Crystal & Space group & System & lab value & Theory & Remark & Result \\
\hline
Ca4YO10B3 & No. 8 & - & - & diffusion Monte Carlo on cohesion (with LDA's fixed nodes, against r2SCAN) & - & DMC correction to the cohesive energy -0.10 eV/atom \\
Fe4MnGe6 & No. 5 & - & - & r²SCAN & the magnetic order is undecided & highest magnetic moment on any atom 4.19 Bohr magnetons; magnetization 0.23 T; absolute value of the spin polarization at E_F 20 %; ferromagnetic stabilization energy relative to the lowest competing magnetic order -54.2 meV per magnetic atom \\
TaTlS3 & No. 62 & - & band gap = 0.78 eV (chain structure of edge-sharing double octahedra, powder, optical measurement) & r2SCAN+rVV10 & - & computed direct band gap 0.58 eV \\
Sc5Co & C2/m & (201) surface & - & r²SCAN & - & surface energy γ 1.24 J/m^2 \\
SnPdS & No. 198 & - & - & HSE06 & - & computed direct band gap 0.71 eV; volumetric mass density 7.38 g/cc; energy above the lowest-energy combination of other phases 9 meV per atom \\
Ga3IrTm2 & No. 8 & - & - & r²SCAN & - & V/N 18.9 Å^3/atom \\
cryolite-type CrNa3F6 & - & - & - & PBEsol+DMFT at 600 K, paramagnetic & - & largest unscreened (instantaneous) local moment along one axis within DMFT 3.02 Bohr magnetons; max. long-lived local moment m_z (DMFT, PM phase) 2.93 Bohr magnetons \\
ZnHf3O & No. 63 & (001) surface & - & r²SCAN & - & surface energy γ 2.04 J/m^2 \\